Calculated properties

rhombohedral Co<sub>4</sub>MnVGe<sub>2</sub> [R-3m] was studied in phonons alone in PBEsol, with the spins held in order, at 300 K, where its mean free path of conduction electrons at 300 K limited by lattice vibrations alone equals 2.8 nm and its resistivity due to electron-phonon scattering at 300 K equals 109.82 micro-ohm cm.
When Mn3Si (Fm-3m) is measured, the resistivity is 160 μΩ cm (single crystal, 300 K, four-probe). cubic Mn<sub>3</sub>Si [Fm-3m] was studied in phonons alone in PBEsol, with the spins held in order, at 300 K, where its mean free path of conduction electrons at 300 K limited by lattice vibrations alone equals 10.1 nm and its resistivity due to electron-phonon scattering at 300 K equals 40.12 micro-ohm cm.
Within phonons alone in PBEsol, with the spins held in order, at 300 K, orthorhombic AlCoFe<sub>2</sub> [Immm] is found to have a mean free path of conduction electrons at 300 K limited by lattice vibrations alone of 10.8 nm and a resistivity due to electron-phonon scattering at 300 K of 10.82 micro-ohm cm.
Within phonons alone in PBEsol, with the spins held in order, at 300 K, rhombohedral Co<sub>3</sub>Mn [R-3m] is found to have a mean free path of conduction electrons at 300 K limited by lattice vibrations alone of 9.6 nm and a resistivity due to electron-phonon scattering at 300 K of 12.90 micro-ohm cm.
orthorhombic FeCaO<sub>3</sub> [Pnma] was studied in phonons alone in PBEsol, with the spins held in order, at 300 K, where its mean free path of conduction electrons at 300 K limited by lattice vibrations alone equals 5.0 nm and its resistivity due to electron-phonon scattering at 300 K equals 32.78 micro-ohm cm.